Fe$_{6}$PtNi intermetallic in P4/mmm, +0.75% strain applied along the [110] axis by PBEsol -> lattice parameter a 3.935 Å, length of lattice vector c 6.105 Å, density 10.34 g/cm^3, avg. NN distance r$_{NN}$ 2.468 Å, smallest first-neighbour distance of nickel 2.444 Å, maximum first-shell Ni–neighbour separation r$_{max}$ 2.444 Å
ordered Rb$_{0.5}$Na$_{0.5}$HO in Pm, (001) plane strained biaxially by +3% by PBE -> lattice parameter a 4.423 Å, unit-cell parameter b 4.253 Å, length of lattice vector c 6.090 Å, density 2.177 g/cm^3, avg. NN distance r$_{NN}$ 1.504 Å, smallest first-neighbour distance of rubidium 2.959 Å
Sc$_{2}$PCl$_{3}$ in P4/mmm, -1.5% strain applied along the [110] axis by PBEsol -> lattice parameter a 5.133 Å, length of lattice vector c 4.939 Å, density 2.901 g/cm^3, avg. NN distance r$_{NN}$ 2.502 Å, smallest first-neighbour distance of chlorine 2.470 Å, maximum first-shell Cl–neighbour separation r$_{max}$ 2.566 Å
GaAlSb2 in P3m1 by PBE -> lattice parameter a 4.389 Å, length of lattice vector c 7.222 Å, density 4.690 g/cm^3, avg. NN distance r$_{NN}$ 2.691 Å, smallest first-neighbour distance of gallium 2.692 Å, maximum first-shell Ga–neighbour separation r$_{max}$ 2.700 Å
WZ indium phosphide, +4.5% strain applied along the [0001] axis by PBE -> lattice parameter a 4.168 Å, length of lattice vector c 7.206 Å, density 4.465 g/cm^3, avg. NN distance r$_{NN}$ 2.588 Å, smallest first-neighbour distance of phosphorus 2.588 Å, maximum first-shell P–neighbour separation r$_{max}$ 2.652 Å; vs observed: InP (P63mc): a = 4.142, c = 6.801 Å (nanostructure, X-ray diffraction); unstrained InP (F-43m): density 4.787 g/cm³ (300 K)
lead magnesium selenide (PbMg$_{2}$Se$_{3}$) in P$\bar{3}$m1 by PBE -> lattice parameter a 4.042 Å, length of lattice vector c 10.10 Å, density 5.722 g/cm^3, avg. NN distance r$_{NN}$ 2.827 Å
HfN in P63/mmc, -0.8% uniaxial strain along [0001] by PBE -> lattice parameter a 3.154 Å, length of lattice vector c 5.396 Å, density 13.75 g/cm^3, avg. NN distance r$_{NN}$ 2.266 Å, smallest first-neighbour distance of hafnium 2.266 Å, maximum first-shell Hf–neighbour separation r$_{max}$ 2.266 Å; vs observed: unstrained HfN (Fm-3m): density 14 g/cm³ (theoretical density)
In2TeSe in P4/mmm, at 3 GPa by r²SCAN -> lattice parameter a 3.644 Å, length of lattice vector c 7.447 Å, density 7.323 g/cm^3, avg. NN distance r$_{NN}$ 3.143 Å, smallest first-neighbour distance of indium 3.106 Å, maximum first-shell In–neighbour separation r$_{max}$ 3.644 Å
cobalt nickel silicide (CoNi$_{2}$Si$_{6}$) in I4/mmm by LDA -> lattice parameter a 3.760 Å, length of lattice vector c 15.96 Å, density 5.077 g/cm^3, avg. NN distance r$_{NN}$ 2.290 Å
ordered LiIn$_{0.5}$Ga$_{0.5}$ in P6$_{3}$/mmc, under an applied pressure of 2 GPa by PBEsol -> lattice parameter a 4.471 Å, length of lattice vector c 8.564 Å, density 4.444 g/cm^3, avg. NN distance r$_{NN}$ 2.714 Å, average of the 3 shortest interatomic distances from the Ga site 2.582 Å
ordered In$_{0.5}$Ga$_{0.5}$N in P3m1, (0001) plane strained biaxially by -1% by PBE -> lattice parameter a 3.364 Å, length of lattice vector c 5.593 Å, density 6.438 g/cm^3, avg. NN distance r$_{NN}$ 2.010 Å, smallest first-neighbour distance of nitrogen 1.943 Å, maximum first-shell N–neighbour separation r$_{max}$ 2.194 Å
hafnium molybdenum oxide (HfMoO$_{5}$) in Pm, -3% strain applied along the [100] axis by PBE -> lattice parameter a 3.845 Å, unit-cell parameter b 3.801 Å, length of lattice vector c 6.661 Å, density 6.115 g/cm^3, avg. NN distance r$_{NN}$ 1.891 Å, smallest first-neighbour distance of molybdenum 1.768 Å